Pd4GeSi in P4/mmm
functional: r2SCAN
volume per atom: 15.9 A^3/atom

VPdAu in Pmmn, 2 + 2 superlattice
functional: vdW-DF-cx
remark: doubtful: it includes the strain energy of another functional's geometry
ΔH_f: -0.15 eV atom⁻¹

ZrTaV2GeSi in P4mm, 1 + 1 superlattice
functional: WC
near-Fermi-level density of states (DOS, window half-width ≈ 0.4 eV): 0.492 states/eV per atom

monoclinic HfZrGe4 in C2/m, superlattice with 2/2 periodicity
functional: r2SCAN
ρ_calc: 8.626 g/cm3
mean nearest-neighbor separation: 2.669 Å
a: 15.11 Å
unit-cell edge length b: 3.795 Å
lattice constant c: 7.524 Å
conventional unit cell angle β: 90.01 deg

monoclinic Sr2Ag2Bi2Se3S3 in Pm, superlattice with 1/1 periodicity
functional: r2SCAN
remark: doubtful
directional harmonic mean hole mass ⟨1/m_h*⟩⁻¹: 1.290 m0

orthorhombic Rb2MnBr2Cl2 in Cmm2, superlattice with 2/2 periodicity
functional: HSE06
remark: not the ground state
theoretical energy gap: 3.77 eV

orthorhombic IrGe in Pnma
functional: r2SCAN
ρ_calc: 14.03 g/cm3
mean nearest-neighbor separation: 2.483 Å
a: 5.575 Å
unit-cell edge length b: 3.573 Å
lattice constant c: 6.293 Å
average bond length from Ge to its 10 closest atoms: 2.822 Å
measured: a = 5.611, b = 3.49, c = 6.281 Å (diffraction, on the paper's own axes)

HfZrCu2SnSiP2 in Pmm2, 1 + 1 superlattice
functional: PBEsol
volume per atom: 15.8 A^3/atom